First-principles data

| crystal | symmetry | case | experiment | theory | remark | result |
|---|---|---|---|---|---|---|
| InNi2Ce | Fm-3m | - | - | optPBE-vdW | without LO-TO splitting | highest phonon wavenumber at q = 0 (without LO–TO splitting) 147 1/cm |
| Cd2Pb3S5 | R3m | - | - | rev-vdW-DF2 | - | volume 26.7 Å³ per atom |
| ordered Hf0.5Zr0.5Ta2MoC3 | Pm | -0.75% isotropic strain within the (010) plane | - | r2SCAN | - | a-axis lattice constant 5.374 angstrom; length of lattice vector b 3.143 angstrom; unit cell dimension c 10.36 angstrom; ρ 12.11 g/cm3; average distance from each atom to its closest neighbor 2.186 angstrom; minimum first-shell coordination distance d_min of Ta 2.153 angstrom |
| PtAl2Fe9 | P-3m1 | using the Fe9Al2In cell parameters | - | r2SCAN | - | elastic stiffness constant C44 16.80 GPa; largest atomic spin magnetic moment 2.887 μB |
| CaCu4SbAs | Cmmm | at 6 GPa | - | MACE-MPA-0 (machine-learned potential) | - | volume 16.2 Å³ per atom |
| Sn2Nb | Fddd | +0.8% isotropic strain within the (001) plane | unstrained Sn2Nb (Fddd): volume 22.19 Å³/atom (diffraction) | PBEsol | - | volume 22.1 Å³ per atom |
| Sb4Al3PAs6 | R3m | - | - | r2SCAN-L | doubtful: it includes the strain energy of another functional's geometry | E_form -0.10 eV/atom |
| ordered Zn0.4Cd0.6Se0.1S0.1Te0.8 | P1 | - | - | PBEsol | - | electron effective mass m* 0.07 m_e |
| ordered Mg0.2Hg0.4Zn0.4Se | I-4m2 | - | - | GW (G0W0@PBEsol) | - | calculated smallest direct gap 1.138 eV |
| rock-salt SnTe | Fm-3m | - | formation enthalpy -60.6 kJ/mol (give or take 0.043, at 298 K, by mass spectrometry of the vapour) | MS-B86bl | - | E_form -0.27 eV/atom |
| MnCs2F2I4 | I4/mmm | - | - | HSE06 | - | magnetic moment per atom 0.33 μB per atom |
| MoN | P6_3/mmc | - | MoN (hexagonal, ordered, P63mc): band gap 0 eV (a metal, no gap) | MS1 | - | calculated E_gap 0.00 eV |